DFT results

alpha-GeSe [Pnma] was studied in r2SCAN meta-GGA, where its calculated E$_{gap}$ equals 0.92 eV. Experimentally, it has a band gap of 1.2 eV (optical). GeSn7 [P-43m] (+1.6% uniaxial strain along [110]) was studied in WC, where its calculated E$_{gap}$ equals 0.00 eV. NbTaLi$_2$O$_6$ [R$\bar{3}$] (+2% [1$\bar{1}$00] uniaxial strain, lateral dimensions fixed) was studied in HSE06@PBE, where its calculated E$_{gap}$ equals 4.74 eV. ordered In$_{0.5}$Al$_{0.5}$N [P$\bar{6}$m2] was studied in HSE06@PBE, where its calculated E$_{gap}$ equals 1.64 eV. Experiment gives In0.5Al0.5N (alloy, wurtzite, P63mc) an optical gap of 2.56 eV (film, sputtered on sapphire, degenerate n-type 10^20-10^21 cm-3, Burstein-Moss shifted). ordered ZnBr$_{1.5}$I$_{0.5}$ [P$\bar{6}$m2] was studied in DFT-LDA, where its calculated E$_{gap}$ equals 0.00 eV. TiGe [F-43m] was studied in HSE06 hybrid DFT, where its calculated E$_{gap}$ equals 0.65 eV. 2H-Si was studied in GW (G0W0 from LDA), where its calculated E$_{gap}$ equals 1.01 eV. As measured, it has an optical gap of 1.2 eV (4H, single crystal). Within PBE0, Cs2PbSe3 [C2/m] is found to have a calculated E$_{gap}$ of 2.54 eV. Within rev-vdW-DF2, ZnSnS$_2$ [R$\bar{3}$m] is found to have a calculated E$_{gap}$ of 0.75 eV. Within DFT (PBE), ordered CdS$_{0.5}$Se$_{0.5}$ [C2/m] (-1.5% equibiaxial strain in (100)) (remark: doubtful: the gap is so narrow that the bands may be crossed or inverted) is found to have a calculated E$_{gap}$ of 0.07 eV. Al$_2$Ni [Immm] was studied in RPBE, where its calculated E$_{gap}$ equals 0.00 eV. SnZrSr$_2$O$_6$ [I4/m] (+2.25% equibiaxial strain in (001)) was studied in r2SCAN meta-GGA, where its calculated E$_{gap}$ equals 4.58 eV.